Computed values

## MgHg₂Zn₃Se₆ [P3m1, No. 156]
DFT (r2SCAN) results
ΔEf: -0.7 eV per atom

## Al₃PAs₂ [P3m1, No. 156]
GFN1-xTB (tight binding) results
mean atomic volume: 22 Å3/atom

## GaNbO₄ (gallium niobate) [C2/m, No. 12]
SevenNet-l3i5+D3(BJ) (machine-learned potential) results
mean atomic volume: 13 Å3/atom
experimental value: GaNbO4 (C2): volume 12.59 Å³/atom (diffraction)

## Ti₂HfNbC₄ [P4mm, No. 99]
PBEsol+DMFT results
max. long-lived d moment (PM state): 0.033 Bohr magnetons
maximum short-time (τ = 0) d-shell moment: 1.643 Bohr magnetons
effective mass enhancement: 1.045

## Sr₂AsCl [R3̄m, No. 166], +3% biaxial strain in the (0001) plane
DFT (PBEsol) results
static dielectric constant κ: 17

## CdPbF₆ [R3̄, No. 148]
SevenNet-0 (machine-learned potential) results
remark: doubtful: it relaxed to a cell whose proportions differ from the given one's by over 8%
ΔEf: -2.0 eV per atom

## In₃GaSb₄ [R3m, No. 160]
DFT (r2SCAN) results
mean atomic volume: 34 Å3/atom

## B₇N₄P₃ [I4̄m2, No. 119], at 4.5 GPa
DFT (r2SCAN) results
cell length a: 2.835 Å
c: 27.90 Å
density: 3.327 g/cc
mean NN distance: 1.720 Å
shortest N–X distance (X in the first shell): 1.649 Å
first-shell N bond distance (max.): 1.658 Å

## Zn2SeTe [I-42d]
revTPSS results
directional harmonic mean hole mass ⟨1/mh*⟩⁻¹: 0.257 m_0

## Sc3AgGa2 [P4/mmm]
optPBE-vdW results
remark: without LO-TO splitting
highest Γ-point phonon frequency: 211 cm-1

## CsMgCuSe2 [Cmme]
MACE-MPA-0 (machine-learned potential) results
remark: without LO-TO splitting
highest Γ-point phonon frequency: 288 cm-1

## Rb4AuHCl2 [P2/m], on the lattice of Cs4AuHCl2
LDA (VWN) results
theoretical E_gap: 1.8 eV

## PdTeIBr [P2₁/m, No. 11]
rVV10 results
ΔEf: -0.5 eV per atom

## LaAgIn₂ [R3m, No. 160]
DFT (PBEsol) results
remark: without LO-TO splitting
highest Γ-point phonon frequency: 140 cm-1

## InGa₅B₂P₈ [R3m, No. 160]
DFT (r2SCAN) results
remark: without LO-TO splitting
highest Γ-point phonon frequency: 727 cm-1

## BeMg₃Te₄ [Cm, No. 8]
DFT (PBEsol) results
static dielectric constant κ: 9